First-principles data

Sr3N2 (space group P-3m1) was studied in r2SCAN meta-GGA, where its average volume per atom equals 25 Å3/atom.
Within MACE-MPA-0 (machine-learned potential), IrLaAs (space group I41md, no. 109) (-4.5% uniaxial strain along [100]) is found to have an average volume per atom of 22 Å3/atom.
Within PET-OMAD-S (machine-learned potential), AgZnIn2 (space group R-3m) (+2.4% biaxial strain in the (0001) plane) is found to have an average volume per atom of 21 Å3/atom.
Within vdW-DF3-opt1, Ti3Pd5 (space group P4/mmm) (at 20 GPa) is found to have an average volume per atom of 14 Å3/atom.
Within DFT (PBEsol), RhCdBr6 (space group R-3, no. 148) is found to have an average volume per atom of 26 Å3/atom.
NiCoPt4 (space group P4/nmm, no. 129) was studied in HSE06 hybrid DFT, where its average volume per atom equals 14 Å3/atom.
Within MACE-MPA-0 (machine-learned potential), NiZr2AsP (space group P63/mmc, no. 194) is found to have an average volume per atom of 17 Å3/atom.
Al4Cu3La2Mg (space group P-4m2, no. 115) was studied in DFT (PBEsol), where its average volume per atom equals 19 Å3/atom.
AlK2H5 (space group P4/mmm, no. 123) was studied in vdW-DF-cx, where its average volume per atom equals 15 Å3/atom.
Y4N3 (space group R-3m, no. 166) (at 4 GPa) was studied in r2SCAN meta-GGA, where its average volume per atom equals 17 Å3/atom.
vanadium(IV) oxide(R) (+1.5% uniaxial strain along [110]) was studied in MACE-MPA-0 (machine-learned potential), where its average volume per atom equals 10 Å3/atom. In the lab, unstrained VO2 (P42/mnm) shows a volume of 9.77 Å³/atom (diffraction).
PtGa (space group Pm-3m) was studied in vdW-DF2, where its average volume per atom equals 17 Å3/atom.